Simulation summary

LiCa$_{2}$AgCl$_{6}$ in R3, #146 by r2SCAN => lowest optical phonon at the zone centre (negative if imaginary) 51.70 cm⁻¹, mean electronic relative permittivity 2.926, long-wavelength refractive index (mean over directions) 1.711, birefringence (extraordinary less ordinary index) -0.007
La$_{4}$Ga$_{2}$Pb$_{3}$Ge$_{3}$ in C2, #5 by PBEsol => lowest optical phonon at the zone centre (negative if imaginary) -36.51 cm⁻¹
GaGeAs in R-3m, #166, fixed GaGeSb cell by HSE06 => calculated band gap 0.00 eV
1T-palladium diselenide in P-3m1, #164, applied [0001]–[1-100] shear of +0.75% by HSE06 (remark: without LO-TO splitting) => highest zone-center phonon frequency 248 cm⁻¹ [measured: unstrained PdSe2 (orthorhombic puckered pentagonal layered, Pbca): highest zone-centre phonon = 271.5 cm⁻¹ (300 K, Raman)]
TaRh$_{2}$B$_{4}$ in Immm, #71 by r2SCAN+D3(BJ)+SOC => density of states within about 0.2 eV of the Fermi level 0.207 states/eV per atom
TiZrSe$_{3}$Te in P3m1, #156 by rVV10 (remark: without LO-TO splitting) => highest zone-center phonon frequency 258 cm⁻¹
Mg3MoAs4 in Pmn21 by r2SCAN => hole mass (harmonic mean over directions) 0.657 m_e
Ag$_{2}$ZrCl$_{6}$ in R-3, #148 by rVV10 (remark: without LO-TO splitting) => highest zone-center phonon frequency 312 cm⁻¹
TaSiP$_{2}$ in Amm2, #38 by PBEsol => volume 15.3 Å³ per atom
Sc$_{2}$IrNi$_{3}$ in R-3m, #166 by SevenNet-0 (machine-learned potential) => shear modulus (Hill average) 37.25 GPa, Young's modulus (Hill average) 102.7 GPa, elastic constant C11 208.9 GPa, elastic constant C12 112.6 GPa, elastic constant C13 107.7 GPa, elastic constant C33 191.6 GPa
SrNiSi in P4/nmm by PBEsol+DMFT => largest lasting moment of a d shell in the paramagnet 0.060 μB, largest instantaneous moment of a d shell 0.975 μB, mass enhancement of the quasiparticles 1.106
Mg$_{2}$PbGeAs$_{4}$ in I-4, #82 by M06-2X => calculated band gap 2.94 eV